When BaBi2Ru8O24 (space group R-3) is calculated with HSE06, the calculated band gap is 1.97 eV.

When Tm$_{2}$Ru$_{2}$Sn (space group P4/mbm, no. 127) is calculated with r²SCAN (remark: 4f levels left out), the calculated band gap is 0.00 eV.

We ran HSE06 on Mg$_{5}$OsTe$_{36}$O$_{78}$ (space group P3, no. 143) and found that its calculated band gap is 1.38 eV.

We ran DD-r²SCANH with spin-orbit coupling on Ba$_{2}$SrAs$_{2}$ (space group P2$_{1}$/c, no. 14) and found that its calculated band gap is 1.85 eV.

We ran HSEsol on tetragonal Al$_{7}$BiAg$_{16}$B$_{8}$Se$_{32}$ (space group P$\bar{4}$) and found that its calculated band gap is 1.83 eV.

When NaLuSc$_{2}$In$_{2}$Se$_{6}$ (space group Cmcm, no. 63) is calculated with HSE06, the calculated band gap is 1.14 eV.

When Zr$_{2}$Nb$_{3}$AlGeSi$_{2}$ (space group P2$_{1}$, no. 4) is calculated with r²SCAN, the calculated band gap is 0.00 eV.

When Ag$_{2}$HfS$_{3}$ (space group P31m, no. 157) is calculated with HSE06, the calculated band gap is 1.94 eV.

When ordered In$_{0.5}$Ga$_{0.5}$As (space group P$\bar{4}$m2, no. 115) is calculated with HSE06 with spin-orbit coupling, the calculated band gap is 0.62 eV. When In0.5Ga0.5As (alloy, F-43m) is measured, the band gap is 0.81 eV.

We ran r²SCAN on NaSiBO4 (space group P21/c) and found that its calculated band gap is 5.87 eV.

When CsLaTa$_{2}$O$_{7}$ (space group Pmc2$_{1}$, no. 26) is calculated with HSE06, the calculated band gap is 4.18 eV.

When GaTaNb$_{4}$O$_{12}$ (space group Cmmm, no. 65) is calculated with r²SCAN, the calculated band gap is 0.00 eV.

We ran r²SCAN on Ba$_{2}$Ac$_{2}$FeCrTi$_{2}$O$_{12}$ (space group I$\bar{4}$2d, no. 122) and found that its calculated band gap is 1.33 eV.

We ran HSE06 on PbSiO$_{3}$ (space group P2/c, no. 13) and found that its calculated band gap is 4.30 eV.

When LaNiO$_{3}$ (space group P2$_{1}$/c, no. 14) is calculated with r²SCAN, the calculated band gap is 0.89 eV. Experimentally, LaNiO3 (R-3c) has a band gap of 0 eV (a metal, no gap).

When Sr7ZnMn16F48 (space group P-31m) is calculated with HSE06, the calculated band gap is 4.78 eV.

We ran SCAN on ZrWO$_{4}$ (space group P2$_{1}$/c, no. 14) and found that its calculated band gap is 0.00 eV.

When LiAlSnSiN4 (space group P21/c) is calculated with HSE06, the calculated band gap is 3.73 eV.

When Ba3Sc2Te2O12 (space group P42/mcm) is calculated with HSE06, the calculated band gap is 4.59 eV.

When Bi$_{2}$Ge$_{3}$O$_{9}$ (space group P6$_{3}$/m, no. 176) is calculated with HSE06, the calculated band gap is 4.53 eV.

We ran r²SCAN on ordered In$_{0.5}$Al$_{0.5}$Cl$_{2}$ (space group P2$_{1}$/c, no. 14) and found that its calculated band gap is 4.42 eV.

We ran an optimally tuned hybrid with spin-orbit coupling on BaSrAlTaO$_{6}$ (space group P4/nmm, no. 129) and found that its calculated band gap is 5.85 eV.

We ran HSE06 on Os3As2S4 (space group P21/c) and found that its calculated band gap is 1.29 eV.

We ran HSE06 on Ba3SiO (space group P63cm) and found that its calculated band gap is 0.85 eV. Experiment gives Ba3SiO (orthorhombic inverse perovskite, Pnma) a band gap of 0.62 eV (ceramic, 300 K, diffuse reflectance).